With r²SCAN, we obtain for Ag2Si2O5 (space group P2, monoclinic) a m_e* of 0.57 m0.
With HSE, we obtain for wurtzite InP (space group P63mc) a computed direct gap E_g,dir of 1.397 eV. Measurements on InP (P63mc) find a band gap of 1.42 eV (nanostructure, 300 K, photoluminescence).
With GGA-PBEsol, we obtain for NaH2AlCO5 (space group Imma, orthorhombic) (uniaxially strained by +2% along [001], zero transverse strain) (remark: doubtful) a hole effective mass m_h* harmonically averaged over directions of 5.259 m0.
Calculations on SnSi7 (space group I-42m, tetragonal) (using the GeSi7 cell parameters) with r²SCAN yield a B_0 of 112 GPa.
With GGA-PBE, we obtain for Ni3In2Sb2 (space group Cm, monoclinic) an electronic density of states near the Fermi level (within about 0.2 eV) of 0.463 states/eV per atom.
Calculations on GeZr2SiO8 (space group Cmmm, orthorhombic) (ordering with Cmm2 symmetry, 80% of pairs unlike) with r2SCANh (remark: doubtful: it includes the strain energy of another functional's geometry) yield a ΔE relative to the Cmm2 ordered structure (60% unlike pairs) of 16.62 meV/atom.
Calculations on tetragonal WO3 (space group P4/nmm, tetragonal) (ε_[001] = +1.5%, uniaxial) with GW (G₀W₀@PBE) yield a computed energy gap of 1.2 eV. As measured, unstrained WO3 (P21/c) has a band gap of 2.7 eV.
Calculations on LiGaO2 (space group P63/mmc, hexagonal) with GGA-PBE yield a wavenumber of the lowest-lying optical phonon at the Brillouin zone centre (negative if imaginary) of -191.7 cm^-1, a mean high-frequency relative permittivity of 3.591, a direction-averaged n(0) of 1.895 and a Δn (n_e − n_o) of -0.249. Measurements on LiGaO2 (Pna21) find an electronic permittivity of 2.99 (along a, spectroscopic ellipsometry) and a refractive index of 1.7534 (single crystal, at 470 nm, least principal value).
With GLLB-SC, we obtain for GeSiO4 (space group C2) a computed energy gap of 7.7 eV.
With GGA-PBEsol, we obtain for NiCu2Al (space group R-3m) a unit cell dimension a of 2.608 angstrom, a c-axis lattice parameter of 24.34 angstrom, a ρ of 7.392 g/cm3, an average nearest-neighbor distance of 2.506 angstrom, a shortest bond length from Cu to its first coordination sphere of 2.486 angstrom and a longest Cu bond length in the first coordination shell of 2.608 angstrom.
With LDA (VWN), we obtain for Fe2SeTe (space group P3m1) an electronic density of states near the Fermi level (within about 0.2 eV) of 1.665 states/eV per atom, a Fermi-surface average of v_F of 1.061 10⁵ m/s and a maximum atom-resolved spin moment of 2.605 μB.
Calculations on WMoSe4 (space group P-6m2, hexagonal) (+3.6% isotropic strain within the (0001) plane) with SevenNet-0+D3(BJ) (machine-learned potential) yield a wavenumber of the lowest-lying optical phonon at the Brillouin zone centre (negative if imaginary) of 14.82 cm^-1.